DFT results

Formula, Symmetry, Case, Functional, Result, lab value
rhombohedral CdSnO3 (cadmium metastannate), R32, -1.5% (11-20) biaxial strain, PBE, strain energy per atom 3.715 meV atom⁻¹; ⟨σ_∥⟩ (tension positive) -2.930 GPa, -
BiSbS3, P21/m, -, PBE+D3(BJ), D_calc 5.721 g/cm³; average nearest-neighbor distance 2.666 Å; lattice parameter a 6.902 Å; cell parameter along the b axis 3.945 Å; c-axis length 9.389 Å; β (conventional cell) 104.2 deg, -
orthorhombic Ge5 Si1, Imm2, "-3% uniaxial deformation along [100], cell otherwise fixed", Tersoff (force field), minimum optical phonon frequency ω_min at the Γ point (imaginary modes negative) 135.7 1/cm, -
orthorhombic tridymite (silica), C2221, -, HSE06@PBE, theoretical minimum direct band gap 7.427 eV, "SiO2 (P42/mnm): optical gap 8.75 eV (single crystal, 290 K, optical absorption threshold)"
anatase titanium dioxide, -, at 6 GPa, PBEsol, V/N 11.0 Å^3/atom, TiO2 (I41/amd) at ambient pressure: volume 11.17 Å³/atom (diffraction)
Ca3GdCoO6, R-3c, -, PBE+U, net magnetic moment μ 0.64 μ_B/atom, -
Zn3Ge2, P4/mbm, on the lattice of Hf3Ge2, r²SCAN, average nearest-neighbor distance 2.589 Å; average distance from the Zn site to its first coordination shell 2.723 Å, -
tetragonal Mg1 Na1 Sb1, P4/nmm, -, HSEsol, theoretical minimum direct band gap 1.715 eV, -